ordered Mg0.5Zn0.5CrO3 in R3, no. 146; DFT-r2SCAN; highest spin magnetic moment among all atomic sites: 2.310 Bohr magnetons
As6 Hf4 Ni3 P2 in P-4m2, no. 115; DFT-PBE; highest spin magnetic moment among all atomic sites: 0.000 Bohr magnetons
F4 Fe1 O12 V7 in Amm2, no. 38; DFT-r2SCAN; highest spin magnetic moment among all atomic sites: 4.130 Bohr magnetons
Br4 Mn1 Ni1 in P4/nbm, no. 125; DFT-PBEsol (remark: doubtful); highest spin magnetic moment among all atomic sites: 4.403 Bohr magnetons
Suzuki-type Li6CoCl8, -0.8% biaxial strain in the (111) plane; HSEsol (remark: doubtful: the cells may be in different spin or electronic states, so their differences needn't come from the stated change); highest spin magnetic moment among all atomic sites: 2.656 Bohr magnetons
AlBiFe2O6 in R3; DFT-PBEsol; highest spin magnetic moment among all atomic sites: 3.642 Bohr magnetons
Cr2S3 (chromium sesquisulfide) in R-3, no. 148; PW91; highest spin magnetic moment among all atomic sites: 2.578 Bohr magnetons [observed: ordered moment 1.36 μB (β, for Cr, 4.2 K, Cr II site)]
Li2MnF6 (lithium hexafluoromanganate(IV)) in P-31m, no. 162; HSE03; highest spin magnetic moment among all atomic sites: 2.868 Bohr magnetons
orthorhombic perovskite CaVO3; PBE+U; highest spin magnetic moment among all atomic sites: 0.980 Bohr magnetons
Ce2 O6 Zn1 Zr1 in Fm-3m, no. 225; LDA+U; highest spin magnetic moment among all atomic sites: 0.973 Bohr magnetons
Fe1 O3 Sc1 in R32, no. 155, on the lattice of FeAlO3; DFT-HSE06; highest spin magnetic moment among all atomic sites: 0.877 Bohr magnetons [observed: unstrained Fe1 O3 Sc1 (R3c): ordered moment 3.71 μB (for Fe, roughly, at 5 K)]
CdCl2-type cobalt(II) chloride in R-3m, no. 166, +0.8% uniaxial strain along [11-20]; B3LYP; highest spin magnetic moment among all atomic sites: 2.646 Bohr magnetons [observed: unstrained CoCl2 (rhombohedral, R-3m): ordered moment 3.1 μB (for Co, neutron diffraction)]
CdMnTe2 in R3m, -1.5% uniaxial strain along [11-20]; DFT-PBE (remark: not the ground state); highest spin magnetic moment among all atomic sites: 4.301 Bohr magnetons; elastic strain energy: 0.874 meV atom⁻¹; applied uniaxial stress (σ > 0 for tension): -0.542 GPa
Al1 Co1 O5 Sr2 in Ima2, no. 46; DFT-r2SCAN; highest spin magnetic moment among all atomic sites: 2.870 Bohr magnetons
SrMnO3 (strontium manganite) in C2221, no. 20; DFT-PBE (remark: not the ground state); highest spin magnetic moment among all atomic sites: 2.757 Bohr magnetons [observed: ordered moment 2.27 μB (4-layer polytype, for Mn, neutron powder diffraction)]
Cr2 Lu12 Sn3 in I4/mmm, no. 139; DFT-PBE; highest spin magnetic moment among all atomic sites: 0.000 Bohr magnetons
Cr1 F12 K4 Pt1 in R-3m, no. 166; DFT-PBE; highest spin magnetic moment among all atomic sites: 1.604 Bohr magnetons
Al1 Fe2 Ta1 in Fm-3m, no. 225, on the lattice of CrFe2Al; DFT-PBEsol; highest spin magnetic moment among all atomic sites: 0.000 Bohr magnetons
MgMn2O4 in I41/a; DFT (LDA) (remark: not the ground state); highest spin magnetic moment among all atomic sites: 3.859 Bohr magnetons
Mo6Fe4Co2B in Fd-3m; DFT-PBE; highest spin magnetic moment among all atomic sites: 0.270 Bohr magnetons
CoTiO3 in R-3; DFT-PBE; highest spin magnetic moment among all atomic sites: 2.446 Bohr magnetons [observed: ordered moment 3.08 μB (for Co, at 1.5 K, by neutron diffraction, on a powder)]
Mn1 Se1 Te3 Zn3 in Amm2, no. 38; TASK; highest spin magnetic moment among all atomic sites: 4.444 Bohr magnetons
RuCoSn2 in P21, +0.5% biaxial strain in the (010) plane; DFT-PBE; highest spin magnetic moment among all atomic sites: 0.957 Bohr magnetons; elastic strain energy: 0.544 meV atom⁻¹; average in-plane stress (σxx + σyy)/2 (tensile > 0): 1.086 GPa
Tl2Ni2Si2O7 in Ama2; DFT-r2SCAN; highest spin magnetic moment among all atomic sites: 1.710 Bohr magnetons
triclinic copper(II) tungstate in P-1, no. 2; DFT-PBE; highest spin magnetic moment among all atomic sites: 0.607 Bohr magnetons [observed: ordered moment 0.67 μB (triclinic cuproscheelite, for Cu)]
Mn5 O14 Tl3 in P31m, no. 157; DFT-r2SCAN; highest spin magnetic moment among all atomic sites: 2.640 Bohr magnetons
Ag1 In1 O6 V2 in P4/mmm, no. 123; rSCAN (remark: doubtful); highest spin magnetic moment among all atomic sites: 0.753 Bohr magnetons
FeBO3 (ferric borate) in R-3c, no. 167, on the lattice of ScBO3; DFT-PBEsol; highest spin magnetic moment among all atomic sites: 3.904 Bohr magnetons [observed: unstrained FeBO3 (R-3c): ordered moment 4.7 μB (for Fe, at 77 K)]
LiMnPO4 (LMP) in P-421m, no. 113; DFT-PBEsol (remark: not the ground state); highest spin magnetic moment among all atomic sites: 4.446 Bohr magnetons; relative energy vs. I-4 ordering: 35.83 meV atom⁻¹ [observed: LiMnPO4 (olivine, Pnma): ordered moment 5.2 μB (for Mn, neutron diffraction)]
Ca3 Fe4 Ga4 in I-43m, no. 217; DFT-PBE; highest spin magnetic moment among all atomic sites: 1.800 Bohr magnetons
AlBi2FeO6 in R3; DFT-PBEsol; highest spin magnetic moment among all atomic sites: 3.950 Bohr magnetons
Fe4 Hf4 Nb5 Sn1 in I4/mcm, no. 140; DFT-PBE; highest spin magnetic moment among all atomic sites: 1.300 Bohr magnetons